Simulation summary

| compound | space group | system | theory | remark | result | experiment |
|---|---|---|---|---|---|---|
| LiCu2AlS4 | #82 | - | DFT (r2SCAN) | - | bulk modulus 63 GPa | - |
| LiLu2O2(BO3) | #55 | (101) face | DFT (r2SCAN) | - | surface energy 1.1 J/m² | - |
| Bi2Se2S | Pnma | - | DFT (r2SCAN) | - | volume 28 Å³ per atom | - |
| AlGe2As | Pmm2 | (152) surface | DFT (r2SCAN) | may be polar | surface energy 1.0 J/m² | - |
| GaGe2Si2As (101) | #19 | - | DFT (r2SCAN) | - | surface energy 1.0 J/m² | - |
| Ba2NbO4 | #139 | - | r²SCAN, from the optical spectrum | - | plasma energy of the free electrons 2.77 eV | - |
| NaLuO2 | #166 | - | DFT (r2SCAN) | - | computed band gap 4.4 eV | - |
| Cu2BeGe2Si3As8 | #81 | wavelength: 193 | hybrid DFT (HSE06) | - | refractive index at 193 nm on HSE06's bands 1.76; birefringence at 193 nm on HSE06's bands 0.050 | - |
| Sn(SO4)2 | #147 | - | r²SCAN+rVV10 | - | shear modulus 32 GPa; Young's modulus 74 GPa | - |
| CuGaAl | #216 | start: PBEsol | G₀W₀@PBEsol | - | quasiparticle weight Z at the Fermi level by G0W0 from PBEsol 0.75; narrowing of the bands at the Fermi level by G0W0 from PBEsol -7 %; occupied bandwidth by G0W0 from PBEsol 10.96 eV | - |
| TlF-I | #129 | - | hybrid DFT (HSE06) | - | computed least direct gap 3.88 eV | - |
| PbSn2GeTe4 | Cm | - | r²SCAN's bands fitted to HSE06's (with spin-orbit coupling) | - | band gap of the bands used, in HSE06 with spin-orbit coupling 0.27 eV | - |
| Mg4SiN4 | #63 | - | DFT (r2SCAN) | - | electron mass in the lightest direction 0.27 mₑ; electron mass in the heaviest direction 0.31 mₑ; electrons' distance to the next band at their edge 2.01 eV; electrons' least distance to the next band, among the states near their edge 1.82 eV; distance from the electrons' edge to the other spin's 0.00 eV; hole mass in the lightest direction 0.85 mₑ | - |
| RhVO4 | #109 | - | r²SCAN with the gap of HSE06, with independent particles | - | film's extinction coefficient k at 248 nm 1.69; film's refractive index n at 248 nm 2.51 | - |
| Th2S3-type Ti2O3 | Pnma | - | r²SCAN+U | - | volume 9 Å³ per atom | Ti2O3 (R-3c): volume = 10.44 Å³/atom (diffraction) |
| AcTiO3 | #140 | - | DFT (r2SCAN) | - | width of the clear window above the lowest plasmon 0.00 eV; width of the hyperbolic range of photon energy 0.64 eV; chroma C* 18; lightness L* 30; redness a* 17; yellowness b* -5 | - |
| Cu2O | #64 | - | r²SCAN+U | - | shear modulus 7 GPa; Young's modulus 21 GPa | Cu2O (cuprite, Pn-3m): shear modulus = 10.35 GPa, Young's modulus = 30.12 GPa |
| CaPb4Se5 | #87 | temperature: 600, bands: hse06, carriers: holes, doping: 19 | AMSET without the carriers' screening of phonons (r²SCAN's bands fitted to HSE06's, with spin-orbit coupling) | - | Seebeck coefficient with 10¹⁹ holes per cm³ at 600 K by AMSET 412 μV/K; peak power factor with holes at 600 K by AMSET 20.3 μW/(cm K²); peak power factor with holes at 600 K by AMSET along the best axis 30.5 μW/(cm K²); ratio of the best axis's peak power factor with holes at 600 K by AMSET to the worst axis's at that doping 2.0; peak figure of merit with holes at 600 K for an assumed lattice 0.85 | - |
| Ti3Nb2Fe4CuAs5 | #119 | - | DFT (r2SCAN) | - | bulk modulus 172 GPa | - |
| Sc3AsSe | #160 | - | DFT (r2SCAN) | - | volume 22 Å³ per atom | - |
| SnSe (11-20) | #160 | - | r²SCAN+rVV10 | perhaps lowered by a distortion | surface energy 0.4 J/m² | - |
| Li3GaGe2 | Cmcm | - | DFT (r2SCAN) | - | resistivity times mean free path 15.9 10⁻¹⁶ Ω m²; resistivity times mean free path, along the best axis 7.8 10⁻¹⁶ Ω m²; resistivity times mean free path, along the worst axis 35.1 10⁻¹⁶ Ω m²; spin polarisation of the current, negative for the minority spin 0.00 % | - |
| ordered Mg0.5Zn0.5O | #115 | temperature: 300 | DFT (r2SCAN) | - | lattice thermal conductivity in its best direction at 300 K by the Boltzmann equation in r2SCAN 47.12 W/(m K); mean lattice thermal conductivity with one isotope of each element at 300 K by the Boltzmann equation in r2SCAN 46.43 W/(m K); share of the heat-carrying phonons' scattering that is by four-phonon collisions at 300 K by the Boltzmann equation in r2SCAN 5.8 %; free path beyond which half of the heat is carried at 300 K by the Boltzmann equation in r2SCAN 90.3 nm; lattice thermal conductivity along a at 300 K by the Boltzmann equation in r2SCAN 47.12 W/(m K); lattice thermal conductivity along b at 300 K by the Boltzmann equation in r2SCAN 47.12 W/(m K) | - |
| Li4PdAu3 | Im-3m | - | DFT (r2SCAN) | - | volume 14 Å³ per atom | - |
| Ag2GaNbO2(AsO4)2 | #33 | - | r²SCAN+rVV10 | - | volume 14 Å³ per atom | - |
| Tm5Pb2Ge2 | Cmce | - | DFT (r2SCAN) | - | product of λ and the phonons' mean square energy 50 meV²; logarithmic mean energy of the phonons that couple in r2SCAN 10.0 meV | - |
| BaPbS3 | #62 | - | DFT (r2SCAN) | - | density 5.62 g/cm³; energy above competing phases 160 meV/atom; cohesive energy 3.85 eV/atom | - |
| LiBC | #194 | - | r²SCAN+rVV10 | - | bulk modulus 160 GPa | - |
| Rb2Tl2PbO6 | C2/m | - | PBEsol, with HSE06's band energies | - | acoustic phonons' share of the electrons' resistance, to the nearest 5% 0.00 %; momentum relaxation time of electrons 23 fs; electron mobility from full matrix elements, along the best axis 130 cm²/(V s); size of the Seebeck coefficient with 10¹⁸ electrons per cm³, by that model 310 μV/K; electrons' density-of-states mass on HSE06's bands 0.35 mₑ; weighted electron mobility, the mobility times the density-of-states mass to the power 3/2 23 cm²/(V s) | - |
| TaSiAs | P4/nmm | - | G₀W₀@r²SCAN | - | lifetime of electrons at 2 eV by G0W0 12.5 fs; inelastic mean free path of electrons at 2 eV by G0W0 6.0 nm; inelastic mean free path of electrons at 5 eV by G0W0 1.3 nm; lifetime of holes at 2 eV by G0W0 13.0 fs; inelastic mean free path of holes at 2 eV by G0W0 6.8 nm | - |
| ordered Hf0.6Ti0.4NbO3N (001) | #4 | - | DFT (r2SCAN) | - | surface energy 1.4 J/m² | - |
| HgSnAs2 (100) | #122 | - | DFT (r2SCAN) | - | surface energy 0.5 J/m² | - |